Simulation summary

When Zr₅Sn₃S (No. 193) is calculated with r2SCAN, the length of lattice vector a is 8.556 Å and the lattice parameter c is 5.992 Å. When a Co-for-Pt substitution (next to 4 Pt and 8 W) in WPt (No. 38) (1 in 18) is calculated with r2SCAN, the length of lattice vector a is 4.483 Å, the b is 8.434 Å, the lattice parameter c is 4.834 Å, the average nearest-neighbor distance at the 12-coordinate dopant site is 2.753 Å and the relative variation of the volume per atom is -0.784 %. We ran r2SCAN on HfZr2N3 (P-6m2) and found that its length of lattice vector a is 3.172 Å and its lattice parameter c is 16.40 Å. We ran HSE06 on a Cs-for-K substitution in pyrochlore KNbO₃ (1 in 8) and found that its length of lattice vector a is 10.59 Å, its average nearest-neighbor distance at the 6-coordinate dopant site is 2.805 Å and its relative variation of the volume per atom is 0.994 %. When a (010) film of KLi2Sb (about 14 Å thick (on the ordered crystal's own axes)) is calculated with PBEsol, the length of lattice vector a is 4.744 Å, the b is 6.454 Å, the mean nearest-neighbour distance is 2.910 Å and the thickness d from the bottommost to the topmost atom is 13.19 Å. We ran r2SCAN on Zn substituting for Li in LiCuAl2Se4 (I-4) (1 in 8) and found that its length of lattice vector a is 5.684 Å, its lattice parameter c is 11.02 Å, its average nearest-neighbor distance at the 4-coordinate dopant site is 2.474 Å and its relative variation of the volume per atom is -0.022 %. We ran r2SCAN on Li substituting for Sc in wolframite-type ScTaO4 (P2/c) (1 in 4) and found that its length of lattice vector a is 4.782 Å, its b is 5.770 Å, its lattice parameter c is 5.140 Å, its average nearest-neighbor distance at the 6-coordinate dopant site is 2.141 Å and its relative variation of the volume per atom is 0.787 %. When GeSi₇ (No. 13) is calculated with r2SCAN, the length of lattice vector a is 7.733 Å, the b is 5.469 Å and the lattice parameter c is 8.646 Å. When Pd₉In₂Sb (No. 123) is calculated with r2SCAN, the length of lattice vector a is 3.999 Å and the lattice parameter c is 12.04 Å. When a Be-for-Cu substitution in stannite-type Cu₂ZnGeTe₄ (1 in 8) is calculated with r2SCAN, the length of lattice vector a is 6.042 Å, the lattice parameter c is 11.94 Å, the average nearest-neighbor distance at the 4-coordinate dopant site is 2.489 Å and the relative variation of the volume per atom is 0.079 %. When HfTa₂Mn₃ (No. 123) is calculated with r2SCAN, the length of lattice vector a is 3.071 Å, the lattice parameter c is 9.260 Å, the crystallographic density Dx is 13.41 g/cm^3, the mean nearest-neighbour distance is 2.640 Å and the separation of the closest pair of atoms is 2.615 Å. When a Ga-for-Zn substitution in BaCaZnS₃ (No. 63) (1 in 6) is calculated with r2SCAN, the length of lattice vector a is 4.138 Å, the b is 13.57 Å, the lattice parameter c is 10.60 Å, the average nearest-neighbor distance at the 4-coordinate dopant site is 2.416 Å and the relative variation of the volume per atom is 0.649 %. When Ba₅Nb₄O₁₅ (No. 164) is calculated with r2SCAN, the length of lattice vector a is 5.810 Å and the lattice parameter c is 11.81 Å. Experiment gives it a = 5.79, c = 11.794 Å (powder XRD). When Sc₃Rh₂Al (No. 123) is calculated with r2SCAN, the length of lattice vector a is 3.249 Å, the lattice parameter c is 9.933 Å, the crystallographic density Dx is 5.822 g/cm^3, the mean nearest-neighbour distance is 2.800 Å and the separation of the closest pair of atoms is 2.767 Å. When BaIn₂Te₄ (No. 97) is calculated with HSE06, the length of lattice vector a is 8.667 Å, the lattice parameter c is 7.146 Å, the crystallographic density Dx is 5.429 g/cm^3, the mean nearest-neighbour distance is 2.933 Å and the separation of the closest pair of atoms is 2.812 Å. When In₅Al₂N₂P₅ (No. 44) is calculated with r2SCAN, the length of lattice vector a is 3.866 Å, the b is 3.942 Å and the lattice parameter c is 38.17 Å. We ran r2SCAN on an As-for-Te substitution (site 3 of 3) in Cu₂SiTe₃ (No. 9) (1 in 18) and found that its length of lattice vector a is 7.204 Å, its b is 12.53 Å, its lattice parameter c is 7.214 Å, its average nearest-neighbor distance at the 4-coordinate dopant site is 2.340 Å and its relative variation of the volume per atom is -1.481 %. When Mg substituting for Pd in Pd3In7 (Im-3m) (1 in 12) is calculated with r2SCAN, the length of lattice vector a is 9.547 Å, the average nearest-neighbor distance at the 9-coordinate dopant site is 2.928 Å and the relative variation of the volume per atom is 1.517 %. When a Ga-for-Ge substitution in CdZnSiGeAs₄ (No. 82) (1 in 5) is calculated with r2SCAN, the length of lattice vector a is 5.769 Å, the lattice parameter c is 11.18 Å, the average nearest-neighbor distance at the 4-coordinate dopant site is 2.438 Å and the relative variation of the volume per atom is -0.052 %. When a P-for-Se substitution (next to 2 Ge, 3 Li and 1 Zr) in Li₂GeZrSe₄ (No. 10) (12.5% P) is calculated with r2SCAN, the length of lattice vector a is 6.705 Å, the b is 3.835 Å, the lattice parameter c is 6.788 Å, the average nearest-neighbor distance at the 6-coordinate dopant site is 2.703 Å and the relative variation of the volume per atom is -2.248 %. We ran r2SCAN on a La-for-Ba substitution in BaGa₄ (No. 139) (1 in 5) and found that its length of lattice vector a is 4.546 Å, its lattice parameter c is 10.61 Å, its average nearest-neighbor distance at the 16-coordinate dopant site is 3.454 Å and its relative variation of the volume per atom is -2.033 %. When Cd₅S₂Se₃ (No. 44) is calculated with HSE06, the length of lattice vector a is 4.270 Å, the b is 21.39 Å, the lattice parameter c is 6.038 Å, the crystallographic density Dx is 5.197 g/cm^3, the mean nearest-neighbour distance is 2.595 Å and the separation of the closest pair of atoms is 2.558 Å. When K₂LiAlP₂ (No. 72) is calculated with PBEsol, the length of lattice vector a is 6.092 Å, the b is 14.66 Å, the lattice parameter c is 6.057 Å, the crystallographic density Dx is 2.137 g/cm^3, the mean nearest-neighbour distance is 2.734 Å and the average distance between Al and its 4 nearest neighbours is 2.421 Å. We ran r2SCAN on Y₈CTe₃S₃ (No. 166) and found that its length of lattice vector a is 7.983 Å and its lattice parameter c is 20.99 Å. We ran r2SCAN on a P-for-O substitution in La₂OS₂ (No. 72) (1 in 6) and found that its length of lattice vector a is 6.522 Å, its b is 11.71 Å, its lattice parameter c is 6.062 Å, its average nearest-neighbor distance at the 4-coordinate dopant site is 2.597 Å and its relative variation of the volume per atom is 2.365 %. When La₃Sb (No. 221) is calculated with r2SCAN, the length of lattice vector a is 5.003 Å. When a Bi-for-Si substitution in Zr₆MnSi₂ (No. 189) (16.7% Bi) is calculated with r2SCAN, the length of lattice vector a is 7.539 Å, the lattice parameter c is 3.625 Å, the average nearest-neighbor distance at the 9-coordinate dopant site is 3.016 Å and the relative variation of the volume per atom is 2.727 %. We ran HSE06 on a Zn-for-Cd substitution (site 3 of 4) in MgCd₄S₂Te₃ (No. 160) (25% Zn) and found that its length of lattice vector a is 4.363 Å, its lattice parameter c is 53.88 Å, its average nearest-neighbor distance at the 4-coordinate dopant site is 2.598 Å and its relative variation of the volume per atom is -3.720 %. We ran r2SCAN+rVV10 on a Fe-for-Si substitution in CuSiO₃ (No. 51) (1 in 6) (remark: not the ground state) and found that its length of lattice vector a is 8.344 Å, its b is 2.859 Å, its lattice parameter c is 4.676 Å, its average nearest-neighbor distance at the 4-coordinate dopant site is 1.863 Å and its relative variation of the volume per atom is -0.406 %. We ran r2SCAN+D3(BJ) on ZrTe₃ (No. 11) and found that its length of lattice vector a is 5.917 Å, its b is 3.955 Å, its lattice parameter c is 10.20 Å, its crystallographic density Dx is 6.654 g/cm^3, its mean nearest-neighbour distance is 2.870 Å and its cell angle beta (conventional cell) is 97.70 degrees. When it is measured, a = 5.892, b = 3.923, c = 10.097 Å (powder X-ray diffraction, on the paper's own axes) and the density is 6970 kg/m³, or 6.97 g/cm³. When LiAgGa₂Se₄ (No. 82) is calculated with r2SCAN, the length of lattice vector a is 5.949 Å and the lattice parameter c is 10.90 Å. We ran r2SCAN on TiTa5W6 (Immm) and found that its length of lattice vector a is 4.553 Å, its b is 6.432 Å, its lattice parameter c is 13.65 Å, its crystallographic density Dx is 17.08 g/cm^3, its mean nearest-neighbour distance is 2.778 Å and its separation of the closest pair of atoms is 2.767 Å.